Simulation summary

| Crystal | Space group | Case | expt. | Method | Remark | top zone-centre optical mode [1/cm] |
|---|---|---|---|---|---|---|
| Ba₂CdTeO₆ | #148 | under biaxial strain of +3.6% in the (0001) plane | unstrained Ba2CdTeO6 (Fm-3m): highest zone-centre phonon = 745 cm⁻¹ (powder, Raman) | r2SCAN+D3(BJ)-ATM | without LO-TO splitting | 682 |
| Cd₅ZnSe₃Te₃ | #156 | - | - | Stillinger-Weber (force field) | without LO-TO splitting | 290 |